{"formula": "KAgMnCl6", "sg": "P312", "xc": "PBEsol", "remark": "doubtful", "directional harmonic mean hole mass ⟨1/m_h*⟩⁻¹ [m₀]": 3.214}
{"formula": "Ga2Al8P4Sb5As", "sg": "C2", "case": "+2% biaxial strain in the (001) plane, other dimensions held", "xc": "r2SCAN", "directional harmonic mean hole mass ⟨1/m_h*⟩⁻¹ [m₀]": 0.217, "strain energy per atom [meV/atom]": 9.156, "half-trace of the in-plane stress tensor (compression negative) [GPa]": 2.853}
{"formula": "C10H4N2S2", "sg": "P21/c", "case": "under biaxial strain of +3% in the (010) plane", "xc": "r2SCAN+D3(BJ)", "directional harmonic mean hole mass ⟨1/m_h*⟩⁻¹ [m₀]": 2.596}
{"formula": "MgCd2Zn3S6", "sg": "P3m1", "case": "under biaxial strain of +1% in the (11-20) plane", "xc": "r2SCAN", "directional harmonic mean hole mass ⟨1/m_h*⟩⁻¹ [m₀]": 0.625, "strain energy per atom [meV/atom]": 1.472, "half-trace of the in-plane stress tensor (compression negative) [GPa]": 1.193}
{"formula": "MgMnSe2", "sg": "P-4m2", "xc": "PBEsol", "directional harmonic mean hole mass ⟨1/m_h*⟩⁻¹ [m₀]": 0.348, "G_H [GPa]": 13.68, "Hill-averaged Young's modulus [GPa]": 37.75, "elastic stiffness constant C11 [GPa]": 76.13, "elastic stiffness constant C12 [GPa]": 35.74, "elastic stiffness constant C13 [GPa]": 46.48}
{"formula": "ordered InAl0.5Ga0.5Se3", "sg": "R3m", "case": "+1.5% strain along [11-20], no Poisson relaxation", "xc": "rev-vdW-DF2", "directional harmonic mean hole mass ⟨1/m_h*⟩⁻¹ [m₀]": 0.675, "strain energy per atom [meV/atom]": 1.433, "tension-positive uniaxial stress [GPa]": 1.228}
{"formula": "Sr2AuAsO6", "sg": "C2/m", "case": "-0.75% biaxial strain in the (010) plane", "xc": "mBJ", "remark": "doubtful", "directional harmonic mean hole mass ⟨1/m_h*⟩⁻¹ [m₀]": 3.117}
{"formula": "delafossite copper aluminum dioxide", "sg": "R-3m", "xc": "mTASK", "remark": "doubtful", "directional harmonic mean hole mass ⟨1/m_h*⟩⁻¹ [m₀]": 2.068, "measured": "hole mass 0.9 m_e (delafossite 3R, single crystal, in the basal plane, 300 K, ARPES)"}